Compound	Space group	Functional	Volume [Å³/atom]	experiment
CaMgRh$_{4}$	F$\bar{4}$3m, no. 216	r²SCAN	16.7	-
LaN$_{2}$	C2/c, no. 15	r²SCAN	14.7	-
RhIrZn6	Pmm2	r²SCAN	13.6	-
Hf3ZrPd2	P4mm	r²SCAN	19.5	-
Ca3Zn2In3	Cmcm	r²SCAN	25.5	-
ScAg$_{2}$Al	Fm$\bar{3}$m, no. 225	r²SCAN	17.6	volume 17.68 Å³/atom (diffraction)
SrSc2MgAu4	R-3m	r²SCAN	21.9	-
TiRhIrGe	I-4m2	r²SCAN	14.2	-
La$_{2}$Ag$_{5}$Zn$_{5}$	Pmmm, no. 47	r²SCAN	19.6	-
MoMnFeAl	P4mm	r²SCAN	13.8	-
Be2HgCsF8	C2/m, no. 12	r²SCAN	16.0	-
Hf$_{6}$IrN$_{4}$	Cmcm, no. 63	r²SCAN	13.8	-
Ba$_{2}$Ga$_{3}$Al$_{4}$Si	P$\bar{4}$m2, no. 115	r²SCAN	22.5	-
Ba$_{2}$GaSb$_{2}$	Ibam, no. 72	r²SCAN+rVV10	36.2	-
Ba$_{3}$CuAu$_{3}$	Imm2, no. 44	r²SCAN	30.9	-
Ca$_{2}$MgCu$_{4}$Si$_{3}$	P$\bar{4}$m2, no. 115	r²SCAN	16.8	-
BiV5O10	C2/m	r²SCAN+U	11.4	-
Ca$_{2}$Sc$_{2}$Si$_{2}$O	I4/mmm, no. 139	r²SCAN	20.4	-
CsPm(SeO$_{4}$)$_{2}$	P$\bar{3}$, no. 147	r²SCAN	20.0	-
Ca$_{5}$C$_{2}$Se	Cm, no. 8	r²SCAN	29.2	-
MnCoNiGa	F-43m	r²SCAN	11.8	-
TlNiIO6	P312	r²SCAN	12.1	-
TaMo$_{2}$Se$_{4}$S$_{2}$	R3m, no. 160	r²SCAN+rVV10	20.2	-
SrCaMg	P4/nmm	r²SCAN	41.4	-